Computed values

Ti2CS [P63/mmc, #194]; r²SCAN+D3; orientation-averaged shear modulus G: 147 GPa; isotropic modulus of elasticity E: 353 GPa; isotropic Poisson's ratio: 0.200; C11: 364 GPa; C12: 105 GPa; C13: 110 GPa; vs measured: shear modulus 125 GPa (211 MAX phase), Young's modulus 290 GPa (211 MAX phase), Poisson's ratio 0.16 (211 MAX phase)
rock-salt SrTe [Fm-3m]; DFT-LDA; orientation-averaged shear modulus G: 23.7 GPa; isotropic modulus of elasticity E: 59.1 GPa; isotropic Poisson's ratio: 0.249; C11: 96.4 GPa; C12: 10.6 GPa; C13: 10.6 GPa
NaClO3 [P213, #198]; r²SCAN0; orientation-averaged shear modulus G: 16.6 GPa; isotropic modulus of elasticity E: 42.3 GPa; isotropic Poisson's ratio: 0.276; C11: 60.5 GPa; C12: 16.8 GPa; C13: 16.8 GPa; vs measured: shear modulus 13.8 GPa (cubic, 298 K, Hill average of single-crystal constants, ultrasonic pulse), Poisson's ratio 0.271 (cubic, 298 K, Hill average of single-crystal constants, ultrasonic pulse), C11 49.2 GPa (cubic, single crystal, 298 K), C12 14.1 GPa (single crystal, 293 K, ultrasonic)
scheelite LiLuF4; r²SCAN+rVV10; orientation-averaged shear modulus G: 34.9 GPa; isotropic modulus of elasticity E: 93.6 GPa; isotropic Poisson's ratio: 0.339; C11: 142 GPa; C12: 62.8 GPa; C13: 71.1 GPa
skutterudite CoSb3; BLYP; orientation-averaged shear modulus G: 50.0 GPa; isotropic modulus of elasticity E: 120 GPa; isotropic Poisson's ratio: 0.204; C11: 148 GPa; C12: 27.7 GPa; C13: 27.7 GPa; vs measured: shear modulus 61 GPa (skutterudite, 298 K, 99% dense), Young's modulus 148 GPa (ultrasound and nanoindentation), Poisson's ratio 0.22
Ca4LaO(BO3)3 [Cm, #8]; optB88-vdW; orientation-averaged shear modulus G: 39.8 GPa; isotropic modulus of elasticity E: 105 GPa; isotropic Poisson's ratio: 0.325; C11: 155 GPa; C12: 66.7 GPa; C13: 83.3 GPa
Ni3Sn4 [C2/m, #12]; rev-vdW-DF2; orientation-averaged shear modulus G: 49.1 GPa; isotropic modulus of elasticity E: 127 GPa; isotropic Poisson's ratio: 0.295; C11: 181 GPa; C12: 68.1 GPa; C13: 62.9 GPa; vs measured: shear modulus 50 GPa (293 K, from Young's modulus and Poisson's ratio measured in compression), Young's modulus 133.3 GPa (293 K, static compression test), Poisson's ratio 0.33 (monoclinic)
TbN [Fm-3m, #225]; HSEsol; orientation-averaged shear modulus G: 136 GPa; isotropic modulus of elasticity E: 326 GPa; isotropic Poisson's ratio: 0.199; C11: 372 GPa; C12: 85.1 GPa; C13: 85.1 GPa
ZnCr2O4 [Fd-3m]; r²SCAN+rVV10; orientation-averaged shear modulus G: 74.7 GPa; isotropic modulus of elasticity E: 200 GPa; isotropic Poisson's ratio: 0.338; C11: 282 GPa; C12: 166 GPa; C13: 166 GPa
Fe2As [P4/nmm]; DFT-LDA; orientation-averaged shear modulus G: 54.9 GPa; isotropic modulus of elasticity E: 151 GPa; isotropic Poisson's ratio: 0.372; C11: 268 GPa; C12: 130 GPa; C13: 155 GPa
Zr2InC MAX phase; optB86b-vdW; orientation-averaged shear modulus G: 86.0 GPa; isotropic modulus of elasticity E: 210 GPa; isotropic Poisson's ratio: 0.220; C11: 259 GPa; C12: 66.2 GPa; C13: 63.2 GPa
zincblende CuCl [F-43m, #216]; vdW-DF2; orientation-averaged shear modulus G: 7.67 GPa; isotropic modulus of elasticity E: 21.6 GPa; isotropic Poisson's ratio: 0.410; C11: 45.8 GPa; C12: 37.0 GPa; C13: 37.0 GPa; vs measured: shear modulus 8.9 GPa, Young's modulus 24.8 GPa, Poisson's ratio 0.396 (zincblende, Hill average from single-crystal stiffnesses, ultrasonic pulse), C11 47 GPa (sphalerite, 300 K), C12 36.2 GPa (sphalerite, 300 K)
SrGeO3 [Pm-3m, #221]; revPBE+D3; orientation-averaged shear modulus G: 123 GPa; isotropic modulus of elasticity E: 296 GPa; isotropic Poisson's ratio: 0.202; C11: 295 GPa; C12: 101 GPa; C13: 101 GPa
inverse spinel MgFe2O4 [Imma, #74]; HSE06+D3 (remark: D3 may have made this false); orientation-averaged shear modulus G: 86.6 GPa; isotropic modulus of elasticity E: 226 GPa; isotropic Poisson's ratio: 0.306; vs measured: MgFe2O4 (alloy, Fd-3m): shear modulus 80.1 GPa (ultrasonics at 300 MPa)
fcc Ca [Fm-3m]; B3LYP; orientation-averaged shear modulus G: 9.64 GPa; isotropic modulus of elasticity E: 24.1 GPa; isotropic Poisson's ratio: 0.252; C11: 22.3 GPa; C12: 13.2 GPa; C13: 13.2 GPa; vs measured: shear modulus 7.5 GPa (fcc), Young's modulus 19.61 GPa (298 K), Poisson's ratio 0.31 (fcc, polycrystal, derived from measured elastic moduli), C11 27 GPa, C12 18 GPa
rock-salt NaF [Fm-3m]; revTPSS; orientation-averaged shear modulus G: 31.2 GPa; isotropic modulus of elasticity E: 75.7 GPa; isotropic Poisson's ratio: 0.213; C11: 92.6 GPa; C12: 19.6 GPa; C13: 19.6 GPa; vs measured: shear modulus 31 GPa (rocksalt), Young's modulus 77 GPa (polycrystal, 298 K), Poisson's ratio 0.24 (single crystal, 300 K, isotropic average of handbook single-crystal elastic constants), C11 97 GPa (295 K), C12 23.8 GPa
CeNiC2 [Amm2]; r²SCANh; orientation-averaged shear modulus G: 86.9 GPa; isotropic modulus of elasticity E: 216 GPa; isotropic Poisson's ratio: 0.241; C11: 172 GPa; C12: 71.3 GPa; C13: 83.1 GPa
rocksalt NaBr [Fm-3m, #225]; BEEF-vdW; orientation-averaged shear modulus G: 12.1 GPa; isotropic modulus of elasticity E: 30.1 GPa; isotropic Poisson's ratio: 0.240; C11: 40.0 GPa; C12: 8.9 GPa; C13: 8.9 GPa; vs measured: shear modulus 11.71 GPa (rock salt, 300 K, Hill average of single-crystal elastic constants, ultrasonic pulse), Young's modulus 28 GPa (cubic, 293 K, polycrystal average from single-crystal data), Poisson's ratio 0.26, C11 41.53 GPa (single crystal, 240 K), C12 10.01 GPa (cubic, single crystal, 300 K)
AlTi4N3 MAX phase; HSEsol; orientation-averaged shear modulus G: 177 GPa; isotropic modulus of elasticity E: 423 GPa; isotropic Poisson's ratio: 0.197; C11: 475 GPa; C12: 123 GPa; C13: 120 GPa; vs measured: shear modulus 127 GPa (polycrystal, under 1 vol% TiN), Young's modulus 310 GPa (polycrystal, under 1 vol% TiN), Poisson's ratio 0.22 (polycrystal, 295 K, ultrasonic pulse-echo)
chalcopyrite CdGeAs2; B3LYP; orientation-averaged shear modulus G: 30.1 GPa; isotropic modulus of elasticity E: 75.8 GPa; isotropic Poisson's ratio: 0.259; C11: 84.2 GPa; C12: 38.2 GPa; C13: 38.3 GPa; vs measured: shear modulus 28 GPa, Young's modulus 76.2 GPa, Poisson's ratio 0.32, C11 94.5 GPa (chalcopyrite, single crystal, 290 K, ultrasonic wave velocity), C12 60.5 GPa (single crystal), C13 59.7 GPa (tetragonal, single crystal, 298 K)
AlB2-type CrB2; revPBE; orientation-averaged shear modulus G: 182 GPa; isotropic modulus of elasticity E: 435 GPa; isotropic Poisson's ratio: 0.197; C11: 579 GPa; C12: 125 GPa; C13: 94.8 GPa; vs measured: shear modulus 175 GPa (single crystal, 300 K, rectangular parallelepiped resonance), Young's modulus 540 GPa, Poisson's ratio 0.206 (single crystal, 300 K, rectangular parallelepiped resonance), C11 583.7 GPa (single crystal, 300 K, rectangular parallelepiped resonance), C12 117.3 GPa (single crystal, 300 K, rectangular parallelepiped resonance), C13 119.7 GPa (single crystal, 300 K, rectangular parallelepiped resonance)
B20 CoSi [P213]; rVV10; orientation-averaged shear modulus G: 113 GPa; isotropic modulus of elasticity E: 288 GPa; isotropic Poisson's ratio: 0.276; C11: 359 GPa; C12: 141 GPa; C13: 141 GPa; vs measured: C11 354.3 GPa (single crystal, 6.5 K, sound velocities), C12 133.2 GPa (single crystal, 6.5 K, sound velocities)
chalcopyrite ZnGeP2 [I-42d]; revTPSS; orientation-averaged shear modulus G: 48.7 GPa; isotropic modulus of elasticity E: 121 GPa; isotropic Poisson's ratio: 0.247; C11: 124 GPa; C12: 56.2 GPa; C13: 58.8 GPa
skutterudite RhAs3; optB88-vdW; orientation-averaged shear modulus G: 72.7 GPa; isotropic modulus of elasticity E: 180 GPa; isotropic Poisson's ratio: 0.238; C11: 220 GPa; C12: 62.1 GPa; C13: 62.1 GPa